Calculated properties

Compound & Space group & System & Theory & Remark & Result & experimental value \\
\hline
cesium tin chloride & I4/mcm & in the unit cell of CsSnBr$_{3}$ & r2SCAN & - & wavenumber of the lowest-lying optical phonon at the Brillouin zone centre (negative if imaginary) -147.8 cm-1 & - \\
HfCo$_{2}$Al & I4/mmm & - & vdW-DF & - & net magnetization 0.2 μB per atom & HfCo2Al (Fm-3m): saturation moment per atom = 0.205 μB \\
ScInPbCl$_{6}$ & P312 & - & PET-OMat-S (machine-learned potential) & - & bulk modulus B 14 GPa & - \\
cesium dichlorobromide & R$\bar{3}$m & - & PBEsol & - & atomic volume 32 A^3/atom & - \\
ZrTaNb & I4mm & - & LDA (VWN) & - & average DOS within approximately ±0.2 eV of the Fermi level 1.419 states/eV per atom; average band velocity magnitude at E$_{F}$ 3.474 10⁵ m/s & - \\
Y$_{3}$NbN$_{4}$ & Cmmm & - & HSE06 & - & atomic volume 13 A^3/atom & - \\
CaCuTeF & P4/nmm & biaxially strained by -0.75% in the (001) plane & vdW-DF3-opt2 & - & E$_{strained}$ − E$_{unstrained}$ 0.771 meV/atom; direction-averaged in-plane stress σ$_{ip}$ (positive for tension) -0.723 GPa & - \\
CsSrAlI6 & P312 & - & PBEsol & - & mean electronic dielectric constant ε$_{∞}$ 3.327; long-wavelength refractive index n$_{∞}$ averaged over polarisation directions 1.824; birefringence (n$_{e}$ − n$_{o}$) -0.129 & - \\
Hf4AgC2S & P-6m2 & - & MACE-MPA-0 (machine-learned potential) & - & wavenumber of the lowest-lying optical phonon at the Brillouin zone centre (negative if imaginary) 50.40 cm-1 & - \\
VSn$_{2}$S$_{3}$Se$_{3}$ & R3 & - & r2SCAN & doubtful: it includes the strain energy of another functional's geometry & ΔH$_{f}$ -0.5 eV per atom & - \\
CdSn$_{2}$ZnTe$_{4}$ & C2/m & - & PBEsol & without LO-TO splitting & maximum zone-center phonon frequency (no LO-TO splitting) 133 cm-1 & - \\
YTlSSe & P$\bar{6}$m2 & - & r2SCAN+rVV10 & - & atomic volume 27 A^3/atom & - \\
CsCl-type cobalt monosilicide & - & +1% strain along [001], no Poisson relaxation & r2SCAN & - & average DOS within approximately ±0.2 eV of the Fermi level 0.437 states/eV per atom; average band velocity magnitude at E$_{F}$ 2.905 10⁵ m/s; spin polarization near E$_{F}$ -60.05 %; largest local magnetic moment (spin contribution) 0.979 Bohr magnetons; E$_{strained}$ − E$_{unstrained}$ 1.016 meV/atom; axial stress under uniaxial loading (tensile positive) 3.321 GPa & - \\
CsRbS & P4$_{2}$/mmc & - & PET-OMAD-S (machine-learned potential) & - & bulk modulus B 18 GPa & - \\
Re2SSe3 & P-3m1 & - & vdW-DF-cx & without LO-TO splitting & maximum zone-center phonon frequency (no LO-TO splitting) 341 cm-1 & - \\
TiRhCu & I4mm & - & PBEsol & - & ΔH$_{f}$ -0.5 eV per atom & - \\
yttrium hafnate pyrochlore & - & - & HSE06 & doubtful: it includes the strain energy of another functional's geometry & ΔH$_{f}$ -3.7 eV per atom & - \\
Rb3LiI8 & Cm & - & r2SCAN & - & atomic volume 50 A^3/atom & - \\
PdGa$_{7}$ & Fm$\bar{3}$m & - & PET-OMAD-S (machine-learned potential) & without LO-TO splitting & maximum zone-center phonon frequency (no LO-TO splitting) 174 cm-1 & - \\
TiZr$_{2}$Si$_{2}$ & P4/mbm & - & HSE06 & doubtful: it includes the strain energy of another functional's geometry & ΔH$_{f}$ -0.9 eV per atom & - \\
YZnNS & R$\bar{3}$m & - & PET-OMAD-S+D3(BJ) (machine-learned potential) & - & bulk modulus B 58 GPa & - \\
beryllium sulfide & P4$_{2}$/mnm & - & HSE06+BSE & - & refractive index at 589 nm including excitonic effects 2.385 & - \\
Ba$_{2}$MgO$_{3}$ & Immm & - & LDA & doubtful & directional harmonic mean hole mass ⟨1/m$_{h}$*⟩⁻¹ 1.544 mₑ & - \\
Ca3NbSn2O9 & P-3m1 & - & AM05 & - & atomic volume 14 A^3/atom & - \\
SrAg4Sb2 & R-3m & +3% uniaxial strain along [11-20] & HSE06 & - & average DOS within approximately ±0.2 eV of the Fermi level 0.082 states/eV per atom; E$_{strained}$ − E$_{unstrained}$ 4.432 meV/atom; axial stress under uniaxial loading (tensile positive) 2.025 GPa & - \\
Ti$_{2}$MoZn$_{3}$ & P4/mmm & - & PBEsol+DMFT & - & largest long-lived d-shell local moment in the paramagnetic state 0.434 Bohr magnetons; largest instantaneous d-shell magnetic moment 1.748 Bohr magnetons; quasiparticle mass enhancement 1.440 & - \\
Ca$_{2}$ZnHgAs$_{2}$ & Cm & - & HSE06 & - & ΔH$_{mix}$ relative to CaZnAs (C2/m) and CaHgAs (C2/m) -20.55 meV/atom & - \\
Ti4AuSiN2 & P-6m2 & - & LDA & - & calculated electronic band gap 0.0 eV & - \\
CsZnAs & P$\bar{6}$m2 & - & PBEsol & - & calculated electronic band gap 0.4 eV & - \\
L10 AuCu & - & -2.4% uniaxial strain parallel to [001] & PBEsol & - & atomic volume 14 A^3/atom & unstrained AuCu (P4/mmm): volume = 14.39 Å³/atom (diffraction) \\
Pr$_{2}$Mn$_{4}$Si$_{3}$Ge & Amm2 & - & PBEsol & doubtful & average DOS within approximately ±0.4 eV of the Fermi level 1.656 states/eV per atom; spin polarization near E$_{F}$ 53.29 %; largest local magnetic moment (spin contribution) 1.702 Bohr magnetons & - \\
RbYS2 & R3m & - & HSE06 & - & atomic volume 27 A^3/atom & RbYS2 (R-3m): volume = 26.95 Å³/atom (302 K, diffraction) \\